MgB2GeO6 (R-3) (+1.5% shear strain between [1-100] and [0001]) was studied in DFT-PBEsol, where its hole conductivity effective mass (directional harmonic mean) equals 1.477 m0, its E(ε) − E(0) equals 0.419 meV/atom and its shear stress equals 1.072 GPa. LiScRhSb (F-43m) was studied in AM05, where its hole conductivity effective mass (directional harmonic mean) equals 0.377 m0, its Voigt–Reuss–Hill shear modulus equals 62.85 GPa, its Young's modulus (Voigt–Reuss–Hill average) equals 160.1 GPa, its C11 equals 169.6 GPa and its C12 equals 92.20 GPa. Ag2ZnIn2S5 (Cm) was studied in DFT-r2SCAN, where its hole conductivity effective mass (directional harmonic mean) equals 0.766 m0. Ga3Al3Sb2PAs3 (#8) was studied in DFT-r2SCAN, where its hole conductivity effective mass (directional harmonic mean) equals 0.193 m0. Within GLLB-SC, Sc2S2Te (#71) (-1.5% (001) biaxial strain) is found to have a hole conductivity effective mass (directional harmonic mean) of 0.318 m0. Within r²SCAN+D4, C12H10CuN12 (P-1) (+1.5% biaxial strain in the (001) plane, other dimensions held) (remark: doubtful) is found to have a hole conductivity effective mass (directional harmonic mean) of 2.855 m0. Cd5SeTe4 (I-4) was studied in DFT-PBEsol, where its hole conductivity effective mass (directional harmonic mean) equals 0.135 m0, its Voigt–Reuss–Hill shear modulus equals 14.20 GPa, its Young's modulus (Voigt–Reuss–Hill average) equals 38.41 GPa, its C11 equals 59.03 GPa and its C12 equals 33.61 GPa. delafossite CuAlO2 (R-3m) (-2% uniaxial strain along [0001]) was studied in DFT (LDA) (remark: doubtful), where its hole conductivity effective mass (directional harmonic mean) equals 2.867 m0. Experiment gives unstrained CuAlO2 (delafossite 3R, R-3m) a hole mass of 0.6 m_e (single crystal, in the basal plane, 300 K, ARPES). LaSH (P-6m2) was studied in DFT-r2SCAN, where its hole conductivity effective mass (directional harmonic mean) equals 0.465 m0, its Voigt–Reuss–Hill shear modulus equals 53.34 GPa, its Young's modulus (Voigt–Reuss–Hill average) equals 131.8 GPa, its C11 equals 167.2 GPa and its C12 equals 54.93 GPa. Within r²SCAN+D3(BJ), C22H14N2O2S (#15) (+1.6% (100) biaxial strain) (remark: doubtful) is found to have a hole conductivity effective mass (directional harmonic mean) of 6.773 m0. Within r²SCAN+rVV10, Sr3TiGeO7 (#107) (lattice parameters set to Sr3TiSnO7 values) (remark: doubtful) is found to have a hole conductivity effective mass (directional harmonic mean) of 1.667 m0. Within DFT-r2SCAN, a two-dimensional crystal of C3NH5I (lattice parameters set to C3NH5Br values) (remark: doubtful) is found to have a hole conductivity effective mass (directional harmonic mean) of 2.267 m0. In5Al2P5As2 (#44) was studied in DFT-r2SCAN, where its hole conductivity effective mass (directional harmonic mean) equals 0.235 m0. Within DFT-PBEsol, CsMg4SbAs2 (#123) is found to have a hole conductivity effective mass (directional harmonic mean) of 0.523 m0. Within DFT-r2SCAN, Cd7S2Se2Te3 (R3m) is found to have a hole conductivity effective mass (directional harmonic mean) of 0.277 m0. Within DFT-PBEsol, In6Al3GaP10 (Pm) (-1.5% biaxial strain in the (100) plane) is found to have a hole conductivity effective mass (directional harmonic mean) of 0.224 m0, an E(ε) − E(0) of 5.079 meV/atom and an average of the two in-plane principal stresses (tension taken as positive) of -2.332 GPa. C5H10N10O2 (#2) (at 1 GPa) was studied in r²SCAN+D3(BJ) (remark: doubtful), where its hole conductivity effective mass (directional harmonic mean) equals 5.155 m0. Al7Sb5As2 (#160) (-2% (0001) biaxial strain) was studied in DFT-PBEsol, where its hole conductivity effective mass (directional harmonic mean) equals 0.230 m0, its E(ε) − E(0) equals 8.742 meV/atom and its average of the two in-plane principal stresses (tension taken as positive) equals -2.585 GPa. Within DFT (LDA), Cu3Al2GaSe6 (C2) is found to have a hole conductivity effective mass (directional harmonic mean) of 0.324 m0. Within DFT-PBEsol, ordered Sn0.5Ge0.5O2 (#65) (+2.4% (100) biaxial strain) is found to have a hole conductivity effective mass (directional harmonic mean) of 1.454 m0, an E(ε) − E(0) of 17.82 meV/atom and an average of the two in-plane principal stresses (tension taken as positive) of 10.73 GPa. CsBrCl6 (#12) was studied in WC, where its hole conductivity effective mass (directional harmonic mean) equals 1.209 m0. Within SCAN, CaHfPb2O6 (#99) (remark: doubtful) is found to have a hole conductivity effective mass (directional harmonic mean) of 1.759 m0. Within GLLB-SC, Tl2PbBr4 (#12) (ε_[100] = -2.4%, uniaxial) is found to have a hole conductivity effective mass (directional harmonic mean) of 0.581 m0. ordered Mg0.375Hg0.125Zn0.5Se (#156) was studied in DFT-r2SCAN, where its hole conductivity effective mass (directional harmonic mean) equals 0.411 m0.